Calculated properties

compound; space group; functional; result; measured
tetragonal Sc4SnSe3; I4/mmm; PBEsol; "mass density 5.31 g/cm3; E_compound − E_competing phases 59 meV/atom; DOS(EF) 0.43 per eV per atom"; -
GeSb6Te2; P-3m1; r2SCAN+D4; net magnetization 0.00 μB/atom; -
BaIn2O4; P21/c; HSE06; volume 14.8 Å³ per atom; volume 14.68 Å³/atom (diffraction)
trigonal Mn2SnO6(11-22) surface; P-31m; r2SCAN; γ_surf 1.48 J/m²; -